Relaxed structures from a DFT study of Al on Sb's site in Sb2S3 (Pnma)

They can include metastable forms and reference structures, such as a clean host or a free molecule. Learned potentials proposed many of the starting structures, and made any amorphous part.

A periodic cell (AlS72Sb47, charge -2), relaxed in r2SCAN+rVV10:
120
Lattice="0 11.4668 -11.2231 0 -11.4668 -11.2231 -11.522 0 -11.2231" pbc="T T T"
S -11.358 -0.479 -29.73
Sb -11.505 3.229 -29.57
Sb -9.587 -1.126 -27.993
S -7.731 1.468 -26.999
S -7.654 -2.388 -26.078
Sb -9.6 2.528 -25.657
S -9.632 6.275 -25.493
S -9.667 -5.235 -25.447
S -5.807 0.444 -24.228
S -9.622 0.505 -24.163
Sb -9.645 -3.188 -24.006
Sb -5.786 -3.199 -23.996
S -11.48 -7.932 -23.607
S -7.663 3.405 -23.433
Al -11.414 -10.081 -22.663
S -7.719 -4.268 -22.711
S -11.472 7.242 -22.67
S -7.771 7.271 -22.695
Sb -3.567 1.051 -22.459
Sb -7.569 1.144 -22.448
S -10.54 10.736 -22.064
Sb -9.585 -6.878 -21.808
Sb -5.631 4.511 -21.68
Sb -9.555 4.561 -21.649
S -2.203 -1.401 -21.47
S -5.876 -1.436 -21.367
S -9.693 -1.446 -21.324
S -9.76 -9.22 -20.987
S -1.633 2.088 -21.004
S -5.698 2.256 -20.684
S -9.584 2.315 -20.633
Sb -11.02 9.182 -20.257
Sb -3.918 -2.578 -20.236
Sb -7.768 -2.543 -20.089
S -11.512 -6.324 -20.024
S -7.752 -6.311 -19.961
S -3.725 5.112 -20.002
S -3.869 -6.256 -19.896
S -7.61 5.219 -19.949
S -11.505 5.265 -19.919
Sb -7.951 8.771 -19.9
S -3.852 -0.562 -18.591
S -7.71 -0.504 -18.592
Sb -7.628 3.181 -18.465
S -7.74 10.866 -18.535
Sb -7.723 -8.28 -18.36
Sb -11.517 3.214 -18.443
Sb -3.779 3.189 -18.387
S -1.91 -3.491 -17.787
S -9.654 -3.399 -17.819
S -5.825 -3.435 -17.782
S -9.53 7.994 -17.635
S -5.774 7.952 -17.642
S -5.834 -7.193 -17.155
S -9.542 4.321 -17.213
S -5.664 4.282 -17.177
S -1.946 -7.184 -17.147
S -9.632 -7.113 -17.124
S -1.876 4.35 -17.135
Sb -5.776 -1.13 -16.886
Sb -9.634 -1.166 -16.793
Sb -1.968 -1.23 -16.829
Sb -5.738 10.232 -16.734
Sb -3.892 -4.529 -16.089
Sb -0.115 -4.585 -15.991
Sb -7.699 -4.523 -16.036
Sb -7.715 6.864 -15.953
Sb -3.859 6.884 -15.917
S -3.78 1.448 -15.776
S -11.474 1.537 -15.81
S -7.631 1.489 -15.805
S -3.826 -10.054 -15.707
S 0.001 1.474 -15.744
S -3.861 -2.254 -15.116
S -7.738 -2.243 -15.075
S -0.052 -2.326 -15.006
S -3.859 9.186 -14.979
Sb -9.547 2.714 -14.642
Sb -1.888 -8.895 -14.485
Sb -5.711 2.521 -14.5
Sb -5.753 -8.984 -14.441
Sb -1.903 2.527 -14.435
S -2.013 -5.204 -14.275
S -5.813 -5.13 -14.287
S -5.707 6.186 -14.17
S -1.895 6.322 -14.19
S -9.661 0.733 -13.101
S -5.739 0.501 -13.011
S -1.667 -10.906 -12.918
Sb -9.666 -3.13 -12.856
S -1.914 0.513 -12.934
Sb -1.984 -3.163 -12.749
Sb -5.839 -3.121 -12.66
Sb -1.923 8.415 -12.536
S -3.806 -8.093 -12.285
S -7.64 3.449 -12.241
S -3.853 3.423 -12.173
S -0.004 3.433 -12.165
S -3.916 -4.29 -11.489
S -0.104 -4.253 -11.479
S -3.803 7.157 -11.428
Sb -7.897 1.141 -11.296
Sb -3.965 1.141 -11.209
Sb 0.001 1.168 -11.194
Sb -1.773 -7.013 -10.683
Sb -5.79 4.525 -10.467
Sb -1.928 4.576 -10.394
S -5.872 -1.464 -10.123
S -2.027 -1.448 -10.113
S -5.806 2.276 -9.456
S -1.929 2.32 -9.385
Sb -3.991 -2.554 -8.93
Sb -0.092 -2.548 -8.83
S -3.938 -0.559 -7.31
S -0.089 -0.502 -7.348
Sb -3.858 3.177 -7.213
S -1.97 -3.438 -6.525
Sb -1.96 -1.162 -5.604
Sb -0.094 -4.542 -4.739
S -0.012 -2.24 -3.819

A periodic cell (AlS36Sb23, charge -2), relaxed in r2SCAN+rVV10 with forces of up to 0.16 eV/Å left:
60
Lattice="0 0 -11.2231 0 -11.4668 0 -11.522 0 0" pbc="T T T"
Sb -1.846 -6.918 -10.603
Sb -9.619 -6.938 -10.491
Sb -5.725 -7.085 -10.432
S -5.796 -1.466 -10.129
S -9.623 -1.434 -10.127
S -1.968 -1.445 -10.137
S -1.616 -9.345 -10.041
S -9.862 -9.345 -9.89
S -5.743 -9.345 -9.551
Sb -7.718 -2.599 -8.907
Sb -3.864 -2.594 -8.899
Sb -0.026 -2.554 -8.881
S -3.64 -6.518 -8.794
S -7.787 -6.369 -8.767
S -0.073 -6.385 -8.808
S -3.861 -0.577 -7.368
S -0.015 -0.534 -7.361
S -7.699 -0.598 -7.349
Sb -3.426 -8.515 -7.078
Sb -0.437 -8.502 -7.083
Sb -7.729 -8.262 -6.949
S -9.631 -3.476 -6.588
S -5.755 -3.482 -6.583
S -1.923 -3.443 -6.574
S -5.925 -7.078 -5.845
S -1.918 -7.002 -5.757
S -9.499 -7.086 -5.719
Sb -1.95 -1.142 -5.662
Sb -9.566 -1.225 -5.572
Sb -5.818 -1.224 -5.562
Sb -7.653 -4.724 -4.864
Sb -11.501 -4.542 -4.784
Sb -3.832 -4.544 -4.818
S -0.07 -9.936 -4.658
S -7.719 -10.098 -4.614
S -3.796 -10.067 -4.609
S -7.68 -2.308 -3.865
S -11.513 -2.276 -3.808
S -3.867 -2.274 -3.845
Sb -5.779 -8.988 -3.358
Sb -9.613 -8.784 -3.425
Sb -1.923 -8.869 -3.246
S -5.756 -5.216 -3.064
S -9.582 -5.159 -3.046
S -1.932 -5.113 -3.039
S -5.765 -11.032 -1.895
S -9.827 -10.869 -1.761
S -1.69 -10.908 -1.764
Sb -5.77 -3.177 -1.57
Sb -9.56 -3.106 -1.587
S -11.487 -7.744 -1.472
Sb -1.924 -3.089 -1.527
S -3.912 -8.09 -1.13
S -7.65 -8.045 -1.069
Al -11.486 -9.766 -0.489
S -7.669 -4.277 -0.296
S -3.829 -4.265 -0.299
S -11.499 -4.169 -0.299
Sb -3.779 -10.359 -0.137
Sb -7.817 -10.327 -0.122

A periodic cell (AlS36Sb23, charge -2), relaxed in r2SCAN+rVV10 with forces of up to 0.17 eV/Å left:
60
Lattice="0 0 -11.2231 0 -11.4668 0 -11.522 0 0" pbc="T T T"
Sb -3.909 -10.428 -11.202
Sb -7.868 -10.074 -10.865
Sb -1.855 -6.97 -10.543
Sb -5.625 -6.934 -10.38
S -5.549 -1.374 -10.359
S -1.949 -1.396 -10.241
S -9.656 -1.538 -10.141
Sb -9.505 -5.984 -9.908
S -1.375 -9.298 -9.784
S -5.768 -9.196 -9.363
Sb -8.16 -3.329 -9.269
S -9.452 -9.09 -9.065
Sb -3.866 -2.569 -9.111
Sb -0.093 -2.555 -9.011
S -3.655 -6.419 -8.721
S -7.513 -6.222 -8.364
S -0.003 -6.073 -8.395
S -3.842 -0.587 -7.415
S -7.652 -0.511 -7.358
S -0.043 -0.528 -7.431
Sb -7.74 -8.512 -7.269
Sb -11.429 -8.269 -7.108
Sb -3.769 -8.401 -6.899
S -5.754 -3.453 -6.565
S -1.891 -3.471 -6.554
S -9.621 -3.407 -6.619
S -9.525 -7.349 -5.796
S -5.535 -7.171 -5.819
S -1.838 -7.172 -5.788
Sb -9.522 -1.082 -5.785
Sb -1.981 -1.168 -5.707
Sb -5.846 -1.121 -5.698
Sb -3.951 -4.551 -4.876
Sb -7.658 -4.519 -4.889
Sb -0.058 -4.55 -4.868
S -3.938 -10.071 -4.593
S -0.041 -9.98 -4.447
S -7.742 -10.138 -4.249
S -7.704 -2.246 -3.919
S -11.518 -2.34 -3.753
S -3.8 -2.291 -3.816
Sb -1.97 -8.811 -3.329
Sb -5.831 -8.945 -3.183
Sb -9.669 -8.88 -3.06
S -9.555 -5.187 -3.102
S -1.926 -5.211 -3.104
S -5.785 -5.125 -3.089
Sb -9.676 -3.117 -1.752
S -5.692 -10.93 -1.653
S -1.951 -10.876 -1.73
Sb -1.921 -3.148 -1.731
Sb -5.643 -3.015 -1.556
S -0.143 -7.723 -1.432
S -9.972 -10.771 -1.306
S -7.679 -8 -0.914
S -3.818 -7.961 -0.827
Al -0.343 -9.75 -0.552
S -3.825 -4.295 -0.357
S -7.58 -4.247 -0.394
S -11.494 -4.205 -0.349

A periodic cell (AlS36Sb23), relaxed in r2SCAN+rVV10:
60
Lattice="0 0 -11.2231 0 -11.4668 0 -11.522 0 0" pbc="T T T"
Sb -3.595 -10.365 -11.211
Sb -1.676 -7.049 -10.6
Sb -9.469 -6.934 -10.589
S -10.395 -0.861 -10.547
Sb -5.584 -6.985 -10.443
S -2.191 -1.482 -10.139
S -5.837 -1.546 -10.022
S -1.547 -9.393 -9.708
S -9.62 -9.238 -9.694
S -5.633 -9.236 -9.448
Sb -0.104 -2.291 -9.03
S -3.64 -6.397 -8.758
S -11.403 -6.279 -8.797
S -7.575 -6.293 -8.765
Sb -3.947 -2.693 -8.841
Sb -7.665 -2.535 -8.604
S -3.925 -0.615 -7.329
S -0.14 -0.467 -7.284
S -7.891 -0.44 -7.333
Sb -7.558 -8.292 -7.227
Sb -3.698 -8.349 -7.188
Sb -11.394 -8.244 -7.195
S -6.058 -3.369 -6.786
S -9.717 -3.464 -6.487
S -1.984 -3.486 -6.54
S -5.615 -7.263 -5.97
S -9.472 -7.139 -5.957
S -1.795 -7.193 -5.916
Sb -2.067 -1.191 -5.593
Sb -5.887 -1.138 -5.591
Sb -9.777 -1.169 -5.51
Sb -0.116 -4.538 -4.888
Sb -7.861 -4.579 -4.75
Sb -3.909 -4.643 -4.699
S -11.393 -9.993 -4.562
S -7.602 -10.032 -4.586
S -3.699 -10.131 -4.492
S -4.054 -2.306 -3.937
S -7.757 -2.288 -3.81
S -0.117 -2.317 -3.783
Sb -5.648 -9.045 -3.254
Sb -9.491 -8.872 -3.297
Sb -1.771 -9.012 -3.179
S -2.07 -5.197 -3.056
S -9.683 -5.183 -3.047
S -5.845 -5.24 -2.996
S -5.668 -11.047 -1.771
S -9.566 -10.85 -1.756
S -1.551 -10.979 -1.578
Sb -9.714 -3.096 -1.603
Sb -5.866 -3.215 -1.481
Sb -2.043 -3.146 -1.482
S -11.366 -7.994 -1.122
S -7.528 -8.073 -1.025
S -3.717 -8.124 -1.031
S -7.821 -4.203 -0.252
S -0.112 -4.242 -0.334
S -3.907 -4.33 -0.224
Sb -7.623 -10.346 -0.053
Al -11.26 -10.133 -0.13

A periodic cell (AlS36Sb23), relaxed in HSE06:
60
Lattice="0 0 -11.2231 0 -11.4668 0 -11.522 0 0" pbc="T T T"
Sb -3.723 -10.3 -11.214
Sb -9.617 -6.9 -10.58
Sb -1.877 -6.898 -10.578
Sb -5.747 -6.986 -10.452
S -5.793 -1.477 -10.133
S -1.969 -1.453 -10.13
S -9.621 -1.438 -10.134
S -9.843 -9.241 -9.766
S -1.665 -9.238 -9.764
S -5.76 -9.205 -9.451
Sb -3.871 -2.552 -8.887
Sb -7.713 -2.543 -8.893
Sb -0.027 -2.512 -8.898
S -7.728 -6.361 -8.755
S -3.779 -6.368 -8.752
S -11.513 -6.279 -8.789
S -7.703 -0.571 -7.348
S -3.858 -0.576 -7.348
S -0.018 -0.552 -7.341
Sb -7.673 -8.305 -7.213
Sb -3.812 -8.31 -7.203
Sb -11.503 -8.217 -7.188
S -9.614 -3.446 -6.573
S -5.772 -3.446 -6.586
S -1.924 -3.448 -6.577
S -5.74 -7.286 -5.982
S -9.58 -7.185 -5.935
S -1.902 -7.184 -5.936
Sb -9.619 -1.195 -5.621
Sb -5.783 -1.206 -5.613
Sb -1.946 -1.198 -5.622
Sb -11.52 -4.538 -4.829
Sb -7.688 -4.549 -4.838
Sb -3.83 -4.55 -4.834
S -7.728 -10.085 -4.487
S -3.808 -10.098 -4.485
S -0.01 -9.997 -4.55
S -7.681 -2.309 -3.872
S -3.862 -2.307 -3.875
S -0.01 -2.3 -3.852
Sb -1.917 -8.952 -3.276
Sb -9.627 -8.942 -3.277
Sb -5.77 -9.062 -3.219
S -9.594 -5.16 -3.099
S -5.76 -5.207 -3.108
S -1.928 -5.155 -3.097
S -5.759 -10.991 -1.702
S -9.839 -10.815 -1.581
S -1.68 -10.819 -1.565
Sb -9.581 -3.173 -1.576
Sb -5.753 -3.238 -1.571
Sb -1.923 -3.169 -1.571
S -11.515 -7.672 -1.223
S -7.663 -8.064 -0.996
S -3.851 -8.064 -0.993
Al -11.516 -9.696 -0.271
S -7.682 -4.291 -0.314
S -3.818 -4.288 -0.312
S -11.511 -4.203 -0.31
Sb -7.793 -10.303 0

A periodic cell (AlS36Sb23, charge -1, net moment 1 μB), relaxed in HSE06:
60
Lattice="0 0 -11.2231 0 -11.4668 0 -11.522 0 0" pbc="T T T"
Sb -1.684 -7.024 -10.622
Sb -9.492 -6.934 -10.584
S -10.553 -0.769 -10.638
Sb -5.6 -6.988 -10.433
S -2.245 -1.473 -10.086
S -5.842 -1.513 -10.048
S -1.596 -9.345 -9.727
S -9.65 -9.22 -9.702
S -5.66 -9.221 -9.461
Sb -0.124 -2.215 -9.057
Sb -7.771 -2.538 -8.881
S -3.67 -6.395 -8.767
S -11.425 -6.315 -8.815
S -7.595 -6.331 -8.777
Sb -4.007 -2.66 -8.822
Sb -7.576 -8.294 -7.252
S -3.934 -0.659 -7.264
S -7.758 -0.605 -7.289
Sb -3.725 -8.312 -7.21
Sb -11.42 -8.242 -7.202
S -0.091 -0.473 -7.246
S -9.668 -3.479 -6.487
S -5.853 -3.487 -6.47
S -1.948 -3.47 -6.516
S -5.646 -7.276 -5.988
S -9.5 -7.158 -5.997
S -1.813 -7.185 -5.955
Sb -9.676 -1.205 -5.583
Sb -2.026 -1.226 -5.56
Sb -5.839 -1.235 -5.523
Sb -7.813 -4.557 -4.795
Sb -3.941 -4.581 -4.77
Sb -0.107 -4.55 -4.812
S -7.628 -10.01 -4.568
S -3.715 -10.09 -4.486
S -11.419 -9.958 -4.545
S -7.754 -2.336 -3.775
S -3.91 -2.33 -3.809
S -0.064 -2.337 -3.77
Sb -9.501 -8.87 -3.315
Sb -5.671 -9.053 -3.247
Sb -1.808 -8.988 -3.209
S -9.672 -5.196 -3.036
S -5.808 -5.22 -3.037
S -1.998 -5.194 -3.038
S -5.702 -11.009 -1.755
S -9.609 -10.799 -1.755
S -1.614 -10.914 -1.607
Sb -9.687 -3.174 -1.609
Sb -5.804 -3.249 -1.513
Sb -1.981 -3.213 -1.526
S -11.396 -7.969 -1.095
S -7.555 -8.066 -1.011
S -3.745 -8.104 -1.029
S -7.748 -4.243 -0.275
S -0.05 -4.226 -0.263
S -3.882 -4.317 -0.238
Sb -7.691 -10.32 -0.069
Al -11.344 -10.098 -0.126
Sb -3.618 -10.329 -0.014

A periodic cell (AlS36Sb23, charge -2), relaxed in HSE06:
60
Lattice="0 0 -11.2231 0 -11.4668 0 -11.522 0 0" pbc="T T T"
S -10.575 -0.723 -10.816
Sb -1.742 -7.025 -10.664
Sb -9.524 -6.922 -10.595
Sb -5.622 -7.026 -10.492
S -2.343 -1.444 -10.236
S -6.066 -1.523 -10.052
S -1.619 -9.356 -9.771
S -9.689 -9.221 -9.746
S -5.706 -9.226 -9.457
Sb -4.079 -2.593 -9.014
Sb -11.053 -2.278 -9.039
S -3.683 -6.41 -8.806
S -11.451 -6.325 -8.841
S -7.644 -6.346 -8.808
Sb -7.969 -2.741 -8.675
Sb -7.592 -8.307 -7.289
S -7.785 -0.682 -7.27
S -3.918 -0.66 -7.296
Sb -3.749 -8.314 -7.241
Sb -11.437 -8.233 -7.205
S -11.412 -0.539 -7.242
S -1.934 -3.533 -6.476
S -9.61 -3.484 -6.36
S -5.794 -3.533 -6.398
S -5.667 -7.266 -6.037
S -1.836 -7.17 -5.979
S -9.519 -7.148 -6.027
Sb -1.985 -1.273 -5.624
Sb -5.768 -1.265 -5.54
Sb -9.622 -1.181 -5.5
Sb -7.729 -4.575 -4.715
Sb -3.874 -4.567 -4.692
Sb -0.156 -4.568 -4.687
S -7.653 -9.977 -4.606
S -11.45 -9.913 -4.564
S -3.737 -10.07 -4.511
S -3.858 -2.284 -3.788
S -7.669 -2.366 -3.682
S -0.06 -2.321 -3.733
Sb -9.517 -8.815 -3.367
Sb -5.691 -9.061 -3.246
Sb -1.852 -8.937 -3.24
S -9.652 -5.211 -2.991
S -5.75 -5.205 -2.95
S -1.979 -5.142 -2.932
S -5.742 -11.032 -1.794
S -9.633 -10.752 -1.828
S -1.657 -10.889 -1.657
Sb -9.674 -3.166 -1.616
Sb -5.824 -3.199 -1.451
Sb -1.972 -3.072 -1.319
S -11.433 -7.952 -1.142
S -7.57 -8.061 -1.035
S -3.773 -8.101 -1.045
Al -11.384 -10.071 -0.175
S -3.874 -4.323 -0.204
S -11.516 -4.203 -0.213
S -7.761 -4.232 -0.245
Sb -7.748 -10.337 -0.113
Sb -3.605 -10.399 -0.024

A periodic cell (AlS36Sb23), relaxed in DD-RSH-CAM:
60
Lattice="0 0 -11.2231 0 -11.4668 0 -11.522 0 0" pbc="T T T"
Sb -7.795 -10.305 -11.221
Sb -3.721 -10.302 -11.212
Sb -9.616 -6.898 -10.581
Sb -1.878 -6.896 -10.579
Sb -5.747 -6.985 -10.452
S -5.794 -1.475 -10.137
S -1.971 -1.451 -10.134
S -9.621 -1.435 -10.138
S -9.846 -9.243 -9.767
S -1.663 -9.24 -9.765
S -5.76 -9.207 -9.448
Sb -3.872 -2.556 -8.889
Sb -7.714 -2.546 -8.895
Sb -0.028 -2.514 -8.9
S -7.729 -6.359 -8.754
S -3.778 -6.366 -8.751
S -11.512 -6.276 -8.787
S -3.859 -0.575 -7.35
S -7.703 -0.57 -7.35
S -0.018 -0.55 -7.343
Sb -7.672 -8.307 -7.21
Sb -3.812 -8.312 -7.2
Sb -11.503 -8.219 -7.186
S -1.924 -3.45 -6.578
S -9.614 -3.449 -6.574
S -5.772 -3.449 -6.587
S -5.739 -7.283 -5.978
S -9.578 -7.182 -5.93
S -1.901 -7.182 -5.931
Sb -9.619 -1.194 -5.62
Sb -5.783 -1.204 -5.613
Sb -1.946 -1.196 -5.621
Sb -7.688 -4.551 -4.839
Sb -3.829 -4.551 -4.835
Sb -11.519 -4.539 -4.83
S -0.011 -9.999 -4.555
S -7.729 -10.087 -4.491
S -3.807 -10.101 -4.489
S -7.681 -2.306 -3.871
S -3.862 -2.305 -3.874
S -0.01 -2.298 -3.851
Sb -9.628 -8.94 -3.279
Sb -1.917 -8.95 -3.277
Sb -5.77 -9.061 -3.22
S -9.594 -5.161 -3.097
S -5.759 -5.209 -3.106
S -1.928 -5.156 -3.095
S -5.758 -10.995 -1.703
S -9.843 -10.817 -1.581
S -1.676 -10.822 -1.564
Sb -9.58 -3.169 -1.575
Sb -5.752 -3.234 -1.569
Sb -1.922 -3.164 -1.57
S -11.515 -7.673 -1.226
S -7.662 -8.063 -0.998
S -3.851 -8.063 -0.994
Al -11.516 -9.695 -0.273
S -7.681 -4.293 -0.311
S -3.817 -4.29 -0.309
S -11.51 -4.204 -0.306

A periodic cell (AlS36Sb23, charge -1, net moment 1 μB), relaxed in DD-RSH-CAM:
60
Lattice="0 0 -11.2231 0 -11.4668 0 -11.522 0 0" pbc="T T T"
Sb -1.686 -7.022 -10.621
Sb -9.493 -6.933 -10.584
S -10.548 -0.766 -10.643
Sb -5.6 -6.986 -10.436
S -2.243 -1.472 -10.09
S -5.85 -1.514 -10.048
S -1.593 -9.347 -9.728
S -9.652 -9.223 -9.704
S -5.659 -9.222 -9.459
Sb -0.116 -2.219 -9.058
Sb -7.775 -2.549 -8.874
S -3.668 -6.393 -8.767
S -11.425 -6.31 -8.814
S -7.596 -6.329 -8.776
Sb -4.006 -2.662 -8.827
S -3.935 -0.656 -7.267
S -7.762 -0.604 -7.292
Sb -7.575 -8.296 -7.25
Sb -3.723 -8.315 -7.207
Sb -11.419 -8.243 -7.2
S -0.089 -0.471 -7.247
S -9.668 -3.482 -6.485
S -5.856 -3.489 -6.477
S -1.949 -3.473 -6.516
S -5.643 -7.273 -5.984
S -9.498 -7.156 -5.993
S -1.812 -7.182 -5.951
Sb -9.676 -1.204 -5.579
Sb -2.027 -1.225 -5.561
Sb -5.84 -1.234 -5.525
Sb -7.811 -4.56 -4.795
Sb -3.941 -4.583 -4.773
Sb -0.106 -4.552 -4.811
S -7.63 -10.012 -4.572
S -3.715 -10.092 -4.491
S -11.419 -9.96 -4.549
S -7.752 -2.335 -3.774
S -3.913 -2.328 -3.809
S -0.065 -2.335 -3.768
Sb -9.503 -8.867 -3.316
Sb -5.672 -9.053 -3.248
Sb -1.808 -8.986 -3.209
S -9.672 -5.197 -3.035
S -5.808 -5.221 -3.034
S -1.999 -5.194 -3.036
S -5.7 -11.012 -1.757
S -9.612 -10.801 -1.755
S -1.611 -10.917 -1.607
Sb -9.687 -3.17 -1.611
Sb -5.804 -3.245 -1.51
Sb -1.982 -3.207 -1.525
S -11.396 -7.969 -1.098
S -7.553 -8.064 -1.013
S -3.746 -8.103 -1.031
S -7.75 -4.244 -0.27
S -0.049 -4.223 -0.258
S -3.882 -4.319 -0.234
Sb -7.69 -10.322 -0.067
Al -11.345 -10.096 -0.129
Sb -3.617 -10.332 -0.012

A periodic cell (AlS36Sb23, charge -2), relaxed in DD-RSH-CAM:
60
Lattice="0 0 -11.2231 0 -11.4668 0 -11.522 0 0" pbc="T T T"
S -10.575 -0.723 -10.816
Sb -1.743 -7.023 -10.663
Sb -9.524 -6.922 -10.596
Sb -5.622 -7.024 -10.493
S -2.34 -1.439 -10.24
S -6.062 -1.524 -10.053
S -1.616 -9.358 -9.772
S -9.691 -9.225 -9.748
S -5.706 -9.227 -9.454
Sb -4.074 -2.597 -9.014
Sb -11.072 -2.283 -9.04
S -3.681 -6.408 -8.805
S -11.451 -6.32 -8.84
S -7.646 -6.344 -8.807
Sb -7.965 -2.744 -8.679
Sb -7.591 -8.31 -7.286
S -7.785 -0.681 -7.274
S -3.916 -0.657 -7.298
Sb -3.747 -8.317 -7.237
Sb -11.436 -8.235 -7.203
S -11.417 -0.535 -7.242
S -1.935 -3.535 -6.473
S -9.61 -3.488 -6.361
S -5.795 -3.535 -6.402
S -5.665 -7.262 -6.034
S -1.835 -7.166 -5.974
S -9.517 -7.145 -6.023
Sb -1.985 -1.27 -5.619
Sb -5.769 -1.263 -5.539
Sb -9.622 -1.181 -5.499
Sb -7.727 -4.578 -4.716
Sb -3.874 -4.569 -4.695
Sb -0.153 -4.57 -4.689
S -7.655 -9.981 -4.609
S -11.45 -9.916 -4.569
S -3.736 -10.072 -4.516
S -3.861 -2.283 -3.787
S -7.669 -2.365 -3.681
S -0.058 -2.319 -3.732
Sb -9.52 -8.814 -3.367
Sb -5.692 -9.061 -3.247
Sb -1.852 -8.934 -3.24
S -9.652 -5.211 -2.989
S -5.751 -5.207 -2.948
S -1.979 -5.143 -2.931
S -5.742 -11.037 -1.796
S -9.635 -10.756 -1.825
S -1.653 -10.891 -1.657
Sb -9.673 -3.162 -1.615
Sb -5.823 -3.194 -1.451
Sb -1.973 -3.068 -1.321
S -11.433 -7.954 -1.145
S -7.568 -8.06 -1.037
S -3.774 -8.098 -1.05
Al -11.386 -10.07 -0.177
S -3.874 -4.323 -0.2
S -11.513 -4.2 -0.206
S -7.761 -4.234 -0.242
Sb -7.748 -10.339 -0.11
Sb -3.605 -10.4 -0.024
